First-principles data

1. In4Ga2Sb3As3 (space group P-4m2, No. 115): DFT (r2SCAN) crystal density 5.531 g/cm³, average nearest-neighbor distance 2.644 Å, lattice parameter a 4.375 Å, unit-cell parameter c 18.65 Å, average nearest-neighbor distance at the 4-coordinate Sb site 2.746 Å
2. LaWN3 (space group C2/m, No. 12): hybrid DFT (HSE06) calculated E_g 0.84 eV [lab value: LaWN3 (R3c): band gap = 1.2 eV (powder)]